According to PBEsol, cesium lutetium fluoride (CsLuF$_{4}$) (space group R$\bar{3}$m) (remark: without LO-TO splitting) has a maximum zone-center phonon frequency (no LO-TO splitting) of 479 cm-1. At the MACE-MPA-0 (machine-learned potential) level, potassium calcium chloride (K$_{3}$Ca$_{2}$Cl$_{7}$) (space group I4/mmm) (remark: without LO-TO splitting) shows a maximum zone-center phonon frequency (no LO-TO splitting) of 285 cm-1. At the PBEsol level, ordered Ta$_{0.5}$Nb$_{0.5}$N (space group P$\bar{6}$m2) (remark: without LO-TO splitting) shows a maximum zone-center phonon frequency (no LO-TO splitting) of 666 cm-1. Experiment gives PtS2 (P-3m1) a highest zone-centre phonon of 343 cm⁻¹ (film, Raman). At the vdW-DF-cx level, platinum disulfide (space group P$\bar{3}$m1) (remark: without LO-TO splitting) shows a maximum zone-center phonon frequency (no LO-TO splitting) of 339 cm-1. According to PBEsol, Cr3Si-type Mo$_{3}$Os (+1.2% biaxial strain in the (001) plane) (remark: without LO-TO splitting) has a maximum zone-center phonon frequency (no LO-TO splitting) of 282 cm-1. According to PET-OMAD-S+D3(BJ) (machine-learned potential), Mo2S3Se (space group P3m1) (+3.6% shear strain between [11-20] and [0001]) (remark: without LO-TO splitting) has a maximum zone-center phonon frequency (no LO-TO splitting) of 461 cm-1. At the PET-OMAD-S (machine-learned potential) level, RbCuTe (space group P4/nmm) (+1% biaxial strain in the (001) plane) (remark: without LO-TO splitting) shows a maximum zone-center phonon frequency (no LO-TO splitting) of 132 cm-1. At the PBEsol level, intermetallic RhCo (space group P$\bar{6}$m2) (+3% biaxial strain in the (0001) plane) (remark: without LO-TO splitting) shows a maximum zone-center phonon frequency (no LO-TO splitting) of 278 cm-1.